Within MS1, SrBi$_2$O$_6$ in P$\bar{3}$1m is found to have a calculated energy gap of 1.57 eV. When it is measured, the optical gap is 2.0 eV (diffuse reflectance).

Within MACE-MPA-0 (machine-learned potential), IrCo3 in Imm2 (-0.8% biaxial strain in the (001) plane) is found to have a strain energy E$_s$ of 2.250 meV per atom and a half-trace of the in-plane stress tensor (compression negative) of -3.826 GPa.

Within DFT (PBEsol), ordered Sn$_{2.5}$Si$_{0.5}$N$_4$ in R$\bar{3}$m (on the lattice of Sn5GeN8) (remark: doubtful: the gap is so narrow that the bands may be inverted) is found to have a CBM effective mass of 0.11 m_e.

Within PBEsol+SOC, UCo$_3$ in R$\bar{3}$m (+4.5% biaxial strain in the (0001) plane) is found to have a calculated energy gap of 0.00 eV.

BaMg$_2$Si$_2$O$_7$ in C2/c (-1% uniaxial strain along [100]) was studied in r2SCAN+D3(BJ)-ATM+SOC, where its strain energy E$_s$ equals 0.324 meV per atom and its uniaxial normal stress (compression negative) equals -0.820 GPa.

LaBi$_2$O$_4$Cl in P4/mmm was studied in HSE06 hybrid DFT, where its calculated energy gap equals 2.19 eV. As measured, LaBi2O4Cl (P21/c) has a band gap of 2.79 eV (powder, optical absorption edge).

Ti$_2$Ag in Cmmm was studied in DFT (PBEsol), where its bulk modulus B equals 123 GPa.

Within HSE06 hybrid DFT, BeAu$_2$SiTeSe$_3$ in P1 is found to have a calculated energy gap of 1.81 eV.

C$_9$H$_6$AuClN$_3$PS$_3$ in P$\bar{1}$ was studied in rVV10, where its atomic volume equals 13.9 Å³/atom. Experimentally, C9H6AuClN3PS3 (P-1) has a volume of 14.03 Å³/atom (100 K, diffraction).

Within DFT (PBEsol), Ca$_3$WO$_6$ (tricalcium tungstate) in Fm$\bar{3}$m is found to have a calculated energy gap of 2.75 eV. When Ca3WO6 (P21/c) is measured, the band gap is 3.6 eV (powder, diffuse reflectance).

Within r2SCAN meta-GGA, η-AuSn$_4$ in Ccce (+6.75% shear strain between [100] and [010]) is found to have a mean distance to the closest neighbouring atom of 2.873 Å, a smallest first-neighbour distance of gold of 2.870 Å and a maximum first-shell Au–neighbour separation r$_{max}$ of 2.932 Å.

GaB$_2$P$_3$ in Imm2 was studied in PBEsol+D3(BJ), where its hole conductivity effective mass (directional harmonic mean) equals 0.275 m_e.